First-principles data

Within r2SCAN, CsCl-type CsAu (Pm-3m) (at 8 GPa) is found to have an atomic volume of 30 Å^3/atom. In experiments on CsAu (Pm-3m) at ambient pressure, the volume is 38.60 Å³/atom (293 K, diffraction).
Within LDA, Ge3Si5 (No. 8) (at p = 4 GPa) is found to have an atomic volume of 20 Å^3/atom.
InSbNi2O6 (No. 146) ((0001) plane strained biaxially by +2%, remaining dimensions unchanged) was studied in PW91+U, where its maximum local spin moment equals 1.727 Bohr magnetons. In experiments on InSbNi2O6 (R3), the ordered moment is 1.89 μB (for Ni, at 1.7 K, by neutron diffraction, on a powder).
Within GW (G0W0 from PBE), TiSiC2 (P3m1) (on the lattice of HfSiC2) is found to have a computed band-gap energy of 1.7 eV.